Ag2BaO2 (I41/amd) was studied in HSE06 hybrid DFT, where its theoretical band gap equals 3.09 eV.
Within GGA-PBE, Pd$_2$MnIn intermetallic (I4/mmm) is found to have a largest atomic moment of 3.99 μB, a magnetisation of 0.00 T, a size of the spin polarisation at Fermi level of 0.0 % and a lead of parallel spins over the best other order of -5 meV per magnetic atom. When Pd2MnIn (cubic, Fm-3m) is measured, the ordered moment is 4.3 μB (for Mn, 4.2 K).
Al1 O8 Si2 V1 (C2) was studied in r²SCAN+U, where its theoretical band gap equals 2.57 eV.
Within r2SCAN meta-GGA, Zn$_2$(OH)$_4$·3H$_2$O (C2) is found to have a density of 2.75 g/cm³, an energy above competing phases of 40 meV/atom and a cohesive energy of 3.56 eV/atom.
Within r2SCAN meta-GGA, nickel trifluoride (R$\bar{3}$) is found to have a shear modulus of 49 GPa and a Young's modulus of 116 GPa.
Within r²SCAN+rVV10, Br1 H2 O2 Sc1 (P4$_2$2$_1$2) is found to have a theoretical band gap of 4.01 eV.
CrF3 (R-3c) was studied in GGA-PBE, where its volume equals 12.6 Å³ per atom.
Within GGA-PBE, Nd$_3$Pt$_4$Al$_4$ intermetallic (Immm) is found to have a formation energy of -1.07 eV per atom.
Ca$_2$RhIrO$_6$ (calcium rhodium iridium oxide) (C2/m) was studied in r2SCAN meta-GGA, where its volume equals 11.2 Å³ per atom.
NbOCl2 (P21/c) was studied in r²SCAN+rVV10, where its density equals 3.71 g/cm³, its energy above competing phases equals -36 meV/atom and its cohesive energy equals 5.19 eV/atom.
Sr3TcO6 (P21/c) was studied in GGA-PBE, where its largest atomic moment equals 0.54 μB, its magnetisation equals 0.08 T, its size of the spin polarisation at Fermi level equals 100 % and its lead of parallel spins over the best other order equals 15 meV per magnetic atom.
Within r²SCAN linear response, Monte Carlo, Rb$_2$CoFeO$_4$ (rubidium cobalt iron oxide) (Pc) (transition: Curie) is found to have a Curie temperature by linear response of 914 K.
Tl$_2$MgS$_2$ (thallium magnesium sulfide) (P$\bar{3}$m1) was studied in r²SCAN+rVV10, where its net magnetic moment equals 0.00 μB per atom.
Ca3Mn4Si4 (I4/mmm) was studied in r2SCAN meta-GGA, where its volume equals 19.3 Å³ per atom.
Br2 Hg1 Se6 (C2/m) was studied in HSE06 hybrid DFT, where its theoretical least direct gap equals 1.96 eV.
Within r2SCAN meta-GGA, HfPtGa intermetallic (P6$_3$/mmc) (no spin) is found to have a volume of 16.8 Å³ per atom.
ZrPd$_2$Zn intermetallic (Pmma) was studied in r2SCAN meta-GGA, where its theoretical band gap equals 0.00 eV.
Within r2SCAN meta-GGA, Ca2FeN2 (C2/m) is found to have a shear modulus of 45 GPa and a Young's modulus of 114 GPa.
Al1 La2 N1 O3 (I4mm) was studied in r2SCAN meta-GGA, where its formation energy equals -3.06 eV per atom.
Within GGA-PBE, Ni$_3$O$_5$ (nickel oxide) (C2/c) is found to have a net magnetic moment of 0.00 μB per atom.
Within r2SCAN meta-GGA, O4 Pd1 Sb1 (I4$_1$md) is found to have a bulk modulus of 195 GPa.
Within r²SCAN+rVV10, P2 S8 Sr3 (R$\bar{3}$m) is found to have a formation energy of -1.35 eV per atom.
Within r²SCAN+U, CoV2O6 (I4/mmm) is found to have a lead of parallel spins over the best other order of -14 meV per magnetic atom.
Within r²SCAN+rVV10, K2Ta3Cl9 (C2/m) is found to have a volume of 24.7 Å³ per atom. In the lab, it shows a volume of 25.31 Å³/atom (293 K, diffraction).